DFT results

When CuAu-ordered Ga2PAs (-3% biaxial strain parallel to (001)) is calculated with r²SCAN (remark: without LO-TO splitting), the top zone-centre optical mode is 375 cm^-1.
When Sc2GaN3 (P-3m1) (on the lattice of Sc2InN3) is calculated with HSE, the calculated smallest direct gap is 3.181 eV.
When CdZnSe2 (Cm) ((001) plane strained biaxially by -2.4%, remaining dimensions unchanged) is calculated with GGA-PBEsol, the CBM effective mass is 0.08 mₑ.
When TaWNb (Amm2) is calculated with MACE-MPA-0 (machine-learned potential), the volume per atom is 17.5 Å^3/atom.
When Lu2NiSi3 (P-6m2) is calculated with GGA-PBEsol, the ρ is 8.037 g cm⁻³, the average nearest-neighbor distance is 2.494 Å, the cell length a is 3.948 Å, the length of lattice vector c is 7.546 Å and the average of the 12 shortest interatomic distances from the Lu site is 2.959 Å.
When a 2D form of In2ClBr (+2% equibiaxial in-plane strain) is calculated with GGA-PBEsol, the hole effective mass (harmonic mean over directions) is 0.455 mₑ, the strain energy is 1.985 meV/atom and the mean in-plane stress (σ_xx + σ_yy)/2 (negative in compression) is 0.407 N/m.
When Sr3LaTaAl3O12 (Amm2) is calculated with PW91 (remark: doubtful: it includes the strain energy of another functional's geometry), the formation energy is -3.02 eV atom⁻¹.
We ran PET-MAD-S 1.6 (machine-learned potential) on TaNbO5 (P2/m) (-0.75% biaxial strain in the (001) plane) and found that its strain energy is 1.123 meV/atom and its average in-plane normal stress (+ tensile, − compressive) is -1.506 GPa.
When Hf2ZrGeO8 (Cm) (in the unit cell of Hf2TiGeO8) is calculated with PBEsol+U, the CBM effective mass is 0.99 mₑ.
We ran LDA on TaMoS4 (Pm) ((001) plane strained biaxially by +2.4%, remaining dimensions unchanged) and found that its mean density of states in a window of roughly ±0.2 eV centred on E_F is 0.433 states/eV per atom.
We ran GGA-PBEsol on SnWO5 (Pmc21) and found that its cell length a is 3.760 Å, its b-axis lattice constant is 7.682 Å, its length of lattice vector c is 6.389 Å, its ρ is 6.885 g cm⁻³ and its average nearest-neighbor distance is 1.916 Å.
When ZrCuSi2 (P4/nmm) ((001) plane strained biaxially by -3%, remaining dimensions unchanged) is calculated with GGA-PBE, the lowest zone-center optical phonon frequency (negative if imaginary) is 148.4 cm^-1.
We ran GGA-PBE on SnSi4C5 (I-4m2) and found that its incompressibility is 191 GPa.
We ran rSCAN on LaTiO2Te (P4/mmm) (remark: doubtful: it includes the strain energy of another functional's geometry) and found that its formation energy is -2.01 eV atom⁻¹.
When Na2TiWO6 (P4/mmm) is calculated with PET-MAD-S 1.6 (machine-learned potential), the C44 is 70.61 GPa, the ν (Hill average) is 0.256, the polycrystalline P-wave velocity is 7.583 km s⁻¹, the transverse wave speed c_T in a polycrystalline solid is 4.341 km s⁻¹ and the elastic Debye temperature θ_D is 636.0 K.
When cubic perovskite SZO is calculated with SCAN, the Hill shear modulus is 97.90 GPa, the Hill-averaged Young's modulus is 246.0 GPa, the C11 is 348.4 GPa, the C12 is 78.43 GPa and the C44 is 78.79 GPa. When SrZrO3 (perovskite, Pnma) is measured, the Young's modulus is 169.5 GPa (ceramic, pressureless sintered, nanoindentation).
We ran GGA-PBEsol on Sc2InP3 (P-6m2) and found that its mean density of states in a window of roughly ±0.2 eV centred on E_F is 0.201 states/eV per atom.
When In2Ga3AuAs6 (P3m1) is calculated with GGA-PBE, the mean density of states in a window of roughly ±0.4 eV centred on E_F is 0.255 states/eV per atom.
We ran SevenNet-l3i5 (machine-learned potential) on MgVPCl (P4/mmm) (-1.5% biaxial strain parallel to (001)) (remark: doubtful: it relaxed to a cell whose proportions differ from the given one's by over 8%) and found that its strain energy is 3.171 meV/atom and its average in-plane normal stress (+ tensile, − compressive) is -1.791 GPa.
When Zr2WMo3N6 (P3m1) ((11-20) plane strained biaxially by +2%, remaining dimensions unchanged) is calculated with PET-OMat-S (machine-learned potential), the strain energy is 19.63 meV/atom and the average in-plane normal stress (+ tensile, − compressive) is 13.87 GPa.
When Ba3SnTi2O9 (Cmmm) is calculated with r²SCAN, the CBM effective mass is 2.22 mₑ.
When monoclinic ZrO2 (P21/c) (-1.5% biaxial strain in the (010) plane) is calculated with LDA, the cell length a is 4.986 Å, the b-axis lattice constant is 5.215 Å, the length of lattice vector c is 5.147 Å, the ρ is 6.200 g cm⁻³, the average nearest-neighbor distance is 2.047 Å and the shortest bond length from Zr to its first coordination sphere is 2.016 Å. Measurements on ZrO2 (P21/c) find a = 5.151, b = 5.212, c = 5.317 Å (high-resolution neutron powder diffraction, on the paper's own axes). Measurements on unstrained ZrO2 (α, P21/c) find a density of 5.68 g/cm³.
We ran GGA-PBE on Hf2TiC3 (I4/mmm) (remark: without LO-TO splitting) and found that its top zone-centre optical mode is 690 cm^-1.
We ran r²SCAN on ZrMoC2 (P4/mmm) and found that its volume per atom is 11.6 Å^3/atom.
We ran GGA-PBEsol on Al3P2As (P3m1) and found that its ρ is 2.836 g cm⁻³, its average nearest-neighbor distance is 2.382 Å, its cell length a is 3.917 Å, its length of lattice vector c is 9.598 Å and its average of the 4 shortest interatomic distances from the Al site is 2.399 Å.
When Sb2AlP2As (P3m1) is calculated with optB88-vdW (remark: doubtful: it relaxed to a cell whose proportions differ from the given one's by over 8%), the formation energy is -0.01 eV atom⁻¹.
We ran PET-OMat-S (machine-learned potential) on Mg4Sn3SiAs8 (P3m1) and found that its Hill shear modulus is 15.40 GPa, its Hill-averaged Young's modulus is 41.24 GPa, its C11 is 67.02 GPa, its C12 is 41.49 GPa, its C13 is 23.98 GPa and its C33 is 72.80 GPa.
We ran GGA-PBE on TiO2 (P42/nmc) (remark: doubtful) and found that its hole effective mass (harmonic mean over directions) is 1.248 mₑ. As measured, TiO2 (anatase, I41/amd) has a hole mass of 0.8 m_e.
When Sc2InN3 (C2/m) (-0.8% biaxial strain in the (001) plane) is calculated with LDA, the hole effective mass (harmonic mean over directions) is 0.456 mₑ, the strain energy is 2.156 meV/atom and the average in-plane normal stress (+ tensile, − compressive) is -3.644 GPa.
When tantalum (Im-3m) is calculated with MS2, the calculated energy gap is 0.00 eV. As measured, it has a band gap of 0 eV (a metal, no gap).
We ran GGA-PBE on YAgO2 (P63/mmc) (+1.2% biaxial strain parallel to (0001)) and found that its volume per atom is 17.1 Å^3/atom.
When SiO2 (Cc) is calculated with GGA-PBEsol, the volume per atom is 15.5 Å^3/atom. As measured, it has a volume of 14.74 Å³/atom (diffraction).